HSE06 hybrid DFT run on Rb2TlPO4 (space group No. 44) finished: calculated VBM–CBM gap = 5.1 eV
DFT (PBEsol) run on YOF (space group No. 194) finished: calculated VBM–CBM gap = 4.0 eV [measured: YOF (R-3m): band gap 7.2 eV (powder)]
DFT (PBEsol) run on NiCo5Ge3 (space group No. 193), at 6 GPa finished: calculated VBM–CBM gap = 0.0 eV
DFT (PBEsol) run on Cs2CrClBr5 (space group No. 107), +1.2% biaxial strain in the (001) plane finished: calculated VBM–CBM gap = 0.0 eV
vdW-DF2 run on Zr2NbReS8 (space group No. 44), +1.5% uniaxial strain along [001] finished: calculated VBM–CBM gap = 0.0 eV
HSE06+D3(BJ) run on Nb2ReS4Se2 (space group P3m1) finished: calculated VBM–CBM gap = 0.0 eV
HISS run on cubic BaZrO3 (space group No. 221), -3% biaxial strain in the (110) plane finished: calculated VBM–CBM gap = 5.4 eV [measured: unstrained BaZrO3 (Pm-3m): band gap 4.97 eV (powder, 295 K, diffuse reflectance)]
HSE06 hybrid DFT run on W2Ru5Pt (space group No. 38) finished: calculated VBM–CBM gap = 0.0 eV
HSE06+D3 run on Bi3SbSeTe5 (space group R3m) finished: calculated VBM–CBM gap = 0.8 eV
SCAN+rVV10 run on CuSn (space group No. 191) finished: calculated VBM–CBM gap = 0.0 eV
LDA+U run on Sr2NiSeO6 (space group No. 87), on the lattice of Sr2NiTeO6 finished: calculated VBM–CBM gap = 0.6 eV
PBEsol+DMFT run on Ni2Mo3O8 (space group No. 186) (remark: doubtful: a label or description may not fit the structure that was computed) finished: calculated VBM–CBM gap = 0.7 eV [measured: band gap 1.7 eV (polar hexagonal A2Mo3O8 (kamiokite type), single crystal, optical transmittance)]
HSE06 hybrid DFT run on Pb2Bi2S5 (space group No. 164), P-3m1 order with 0% unlike pairs finished: calculated VBM–CBM gap = 0.0 eV
rMGGAC run on Ba2SnOS3 (space group Immm) finished: calculated VBM–CBM gap = 1.6 eV
HSE06 hybrid DFT run on Ta5Fe4Cu (space group No. 123), on the lattice of Hf5Fe4Cu finished: calculated VBM–CBM gap = 0.0 eV
DFT (PBEsol) run on Pd6CoNi2Sn3 (space group No. 12) finished: calculated VBM–CBM gap = 0.0 eV